Task: estimate the r2SCAN result for Ta$_2$VB$_4$ (Immm).
Answer: length of lattice vector a 3.081 angstrom, cell length b 3.225 angstrom, cell parameter along the c axis 13.83 angstrom, volumetric mass density 11.03 g/cm3 and mean nearest-neighbour (NN) spacing 2.009 angstrom

Task: estimate the r2SCAN result for W$_4$Mo$_3$ (R3m).
Answer: electron-phonon resistivity at 300 K 6.1 μΩ cm

Task: estimate the PET-OMat-S+D3(BJ) (machine-learned potential) result for AgMnAlTe$_3$ (Cm) (remark: not the ground state).
Answer: atomic volume 30.0 Å³/atom

Task: estimate the PBEsol result for In$_5$GaAs$_3$PSb$_2$ (P1).
Answer: compression modulus 54 GPa

Task: estimate the r2SCAN+D3(BJ) result for Ba$_2$SH$_2$ (P$\bar{3}$m1) (at a pressure of 6 GPa).
Answer: atomic volume 22.5 Å³/atom

Q: What does HISS give for Sr$_3$TaVO$_8$ (R3m)?
A: The calculated minimum direct energy gap is 6.444 eV.

Task: estimate the r2SCAN result for Mg$_2$SnGeP$_4$ (I$\bar{4}$) (remark: doubtful).
Answer: average electron effective mass 0.45 m0

Q: What does HISS give for Sr$_2$Cd$_3$O$_5$ (Immm) (remark: doubtful)?
A: The calculated minimum direct energy gap is 2.699 eV.

Task: estimate the PBEsol result for VCr$_3$B$_2$ (Fmm2).
Answer: electronic density of states near the Fermi level (within about 0.4 eV) 0.779 states/eV per atom and ω$_{max}$(Γ) of the simulation cell 681.9 1/cm

Q: What does PET-MAD-S 1.6+D3(BJ) (machine-learned potential) give for Mg$_2$PH (R$\bar{3}$m)?
A: The compression modulus is 49 GPa.

Task: estimate the HSE06 result for PbCd$_2$ZnSe$_4$ (Pm).
Answer: length of lattice vector a 7.437 angstrom, cell length b 4.263 angstrom, cell parameter along the c axis 7.363 angstrom, volumetric mass density 5.824 g/cm3, mean nearest-neighbour (NN) spacing 2.595 angstrom and β angle of the conventional unit cell 96.58 °

Task: estimate the PBEsol result for VPdGeSi (Pmn2$_1$) (in the HfPdGeSi lattice).
Answer: lowest Γ-point phonon frequency excluding acoustic modes (imaginary reported as negative) 86.69 1/cm

Q: What does rVV10+SOC give for RaMgPH (P3m1) (-0.5% biaxial strain in the (0001) plane)?
A: The calculated minimum direct energy gap is 2.175 eV.

Task: estimate the HSE06 result for Cd$_5$S$_3$Te$_2$ (I$\bar{4}$m2) (under uniaxial strain of -0.75% in the [001] direction) (remark: without LO-TO splitting).
Answer: highest phonon wavenumber at q = 0 (without LO–TO splitting) 265 1/cm

Q: What does HSE06+D3 give for H$_5$NF$_2$ (Imm2)?
A: The atomic volume is 8.5 Å³/atom.
Measurements on H5NF2 (Pmna) find a volume of 7.87 Å³/atom (diffraction).

Task: estimate the r2SCAN+rVV10 result for CaYLiS$_3$ (C2/m).
Answer: atomic volume 21.0 Å³/atom

Q: What does DSH give for KLiSe (P-6m2)?
A: The calculated minimum direct energy gap is 4.147 eV.

Task: estimate the HSE12 result for HfRh2Cu (P4/mmm) (remark: without LO-TO splitting).
Answer: highest phonon wavenumber at q = 0 (without LO–TO splitting) 220 1/cm

Task: estimate the PET-OMAD-S (machine-learned potential) result for Ta2RuCN2 (Pm).
Answer: lowest Γ-point phonon frequency excluding acoustic modes (imaginary reported as negative) -96.87 1/cm

Task: estimate the MACE-MPA-0 (machine-learned potential) result for Ga$_2$AlP$_2$N (Imm2).
Answer: Hill-averaged shear modulus G$_H$ 49.28 GPa, E$_{Hill}$ 126.2 GPa, Poisson's ratio (Voigt–Reuss–Hill average) 0.280, H$_V$ (empirical estimate) 7.442 GPa, longitudinal wave speed c$_L$ in a polycrystal 6.386 km/s and speed of sound (shear waves, polycrystal) 3.529 km/s

Q: What does r2SCAN give for GeSiC$_2$ (P$\bar{4}$m2) (at a pressure of 8 GPa)?
A: The lowest Γ-point phonon frequency excluding acoustic modes (imaginary reported as negative) is 294.1 1/cm, the κ$_l$,avg (300 K) is 270.1 W/m-K, the lattice thermal conductivity perpendicular to the c axis at room temperature is 293.1 W/m-K, the κ$_{ph}$ ∥ c at room temperature is 224.2 W/m-K and the lattice thermal conductivity (κ$_{xx}$ + κ$_{yy}$ + κ$_{zz}$)/3 at room temperature with one isotope per element is 440.8 W/m-K.

Q: What does rVV10 give for ZnTlAlS3Te (P1)?
A: The average electron effective mass is 0.18 m0.

Q: What does CHGNet 0.3.0 (machine-learned potential) give for TiMoGe$_2$Si$_2$ (Amm2) (under uniaxial strain of -1% in the [001] direction)?
A: The lowest Γ-point phonon frequency excluding acoustic modes (imaginary reported as negative) is -55.63 1/cm.

Q: What does PET-OMat-S (machine-learned potential) give for Na2Hf2O5 (C2/m) (+1.5% uniaxial strain along [100])?
A: The atomic volume is 17.2 Å³/atom.

Q: What does rVV10 give for Sn$_2$ZrF$_8$ (C2/m)?
A: The atomic volume is 17.2 Å³/atom.

Q: What does TASK give for CrRu3 (Pm-3m)?
A: The electronic density of states near the Fermi level (within about 0.4 eV) is 1.062 states/eV per atom.

Task: estimate the TPSS result for Nb$_4$AuGaC$_2$ (P$\bar{6}$m2).
Answer: electronic density of states near the Fermi level (within about 0.2 eV) 0.384 states/eV per atom

Q: What does MACE-MPA-0 (machine-learned potential) give for MgCu$_2$SiSe$_4$ (I$\bar{4}$2m)?
A: The atomic volume is 22.6 Å³/atom.
Experiment gives MgCu2SiSe4 (Pmn21) a volume of 21.98 Å³/atom (293 K, diffraction).

Task: estimate the rVV10 result for Ta2CoAl3 (R-3m).
Answer: electronic density of states near the Fermi level (within about 0.2 eV) 0.824 states/eV per atom

Task: estimate the PET-OMat-S (machine-learned potential) result for MnIrCoGe (F$\bar{4}$3m) (at a pressure of 12 GPa).
Answer: lowest Γ-point phonon frequency excluding acoustic modes (imaginary reported as negative) 180.2 1/cm

Q: What does PBEsol give for Cd$_2$SiS$_4$ (I$\bar{4}$2m) (remark: without LO-TO splitting)?
A: The highest phonon wavenumber at q = 0 (without LO–TO splitting) is 524 1/cm.

Q: What does LDA give for Cu$_2$InSbO$_6$ (R3)?
A: The largest single-site spin moment (m$_{max}$) is 0.001 Bohr magnetons.